Q: What does HISS give for Na2IrF6 (P-31m) (under an applied pressure of 2.5 GPa)?
A: The atomic volume is 12.8 Å^3/atom.

Task: estimate the PBEsol result for Sc3Se2S2 (C2/m) (under uniaxial strain of +2% in the [010] direction).
Answer: calculated band-gap energy 0.00 eV

Q: What does GFN1-xTB (tight binding) give for c-TiS2?
A: The atomic volume is 18.8 Å^3/atom.
Experiment gives TiS2 (C2/m) a volume of 39.12 Å³/atom (diffraction).

Task: estimate the r2SCAN result for Ba3Sr2CaPd3Ag3 (C2) (+2% biaxial strain in the (100) plane).
Answer: average DOS within approximately ±0.4 eV of the Fermi level 0.486 states/eV per atom, ΔE vs. the undeformed cell 4.481 meV/atom and avg. in-plane stress (+ = tension) 1.114 GPa

Task: estimate the r2SCAN+rVV10 result for Ge2S3 (Pnma).
Answer: calculated lowest direct band-gap energy E_dir 0.642 eV

Task: estimate the PBEsol result for Ti2TaOs (P4/mmm).
Answer: atomic volume 15.6 Å^3/atom

Q: What does PBEsol give for Ni3Pt2Ag (Cm)?
A: The atomic volume is 13.2 Å^3/atom.

Task: estimate the r2SCAN result for Li2AgSb (Amm2).
Answer: heat of formation -0.24 eV/atom

Task: estimate the r2SCAN result for V2Mn (P-3m1).
Answer: heat of formation -0.10 eV/atom

Q: What does HSE06 give for NbMnGa (I4mm) (remark: doubtful)?
A: The net magnetization is 0.69 Bohr magnetons per atom.

Task: estimate the HSE06 result for Si4Se5O (C2/m) (remark: doubtful: it includes the strain energy of another functional's geometry).
Answer: heat of formation -0.12 eV/atom

Task: estimate the HSE06 result for lithium niobite (LiNbO2) (under uniaxial strain of -1.2% in the [11-20] direction).
Answer: calculated lowest direct band-gap energy E_dir 2.379 eV, hole conductivity effective mass (directional harmonic mean) 0.640 m_e, ΔE vs. the undeformed cell 2.044 meV/atom and applied uniaxial stress (σ > 0 for tension) -5.381 GPa

Task: estimate the EAM (force field) result for Fe5Pt4Ni4 (I4/m).
Answer: atomic volume 11.9 Å^3/atom

Task: estimate the AM05 result for TaWCo3Cu (R3m) (remark: doubtful: the result may owe much to the strain of another method's geometry).
Answer: net magnetization 0.27 Bohr magnetons per atom

Q: What does r2SCAN give for HfFe2 (Fd-3m) (tetrahedral spin order)?
A: The net magnetization is 0.00 Bohr magnetons per atom.
Experimentally, HfFe2 (Fd-3m) has a net moment of 1.12 μB/atom (at 4.2 K).

Task: estimate the vdW-DF2 result for Cu7Sn (Fm-3m).
Answer: heat of formation 0.14 eV/atom

Task: estimate the PBEsol result for Ag2Zn3Tl3 (R32) (remark: without LO-TO splitting).
Answer: ω_max(Γ) 184 cm^-1

Task: estimate the r2SCAN result for ordered Ta0.625Nb0.375 (P4/mmm).
Answer: heat of formation 0.00 eV/atom

Q: What does r2SCAN give for ThSnSe3 (P2_1/m)?
A: The bulk modulus K is 38 GPa.

Q: What does SevenNet-l3i5 (machine-learned potential) give for BaCaScTiO6 (F-43m) (remark: without LO-TO splitting)?
A: The ω_max(Γ) is 763 cm^-1.

Task: estimate the PET-OMat-S (machine-learned potential) result for ZrHf2N (P4/nmm).
Answer: heat of formation -0.91 eV/atom

Q: What does HSEsol give for rutile GeO2 (P42/mnm)?
A: The calculated lowest direct band-gap energy E_dir is 3.585 eV.
Experiment gives GeO2 (P42/mnm) an optical gap of 5.35 eV (rutile, direct-allowed transition).

Task: estimate the HSE06 result for RuC (Immm) (on the lattice of RuB).
Answer: average DOS within approximately ±0.2 eV of the Fermi level 0.596 states/eV per atom and average vF 4.614 10⁵ m/s

Task: estimate the HSE06 result for CoV3P4 (Pm).
Answer: atomic volume 12.5 Å^3/atom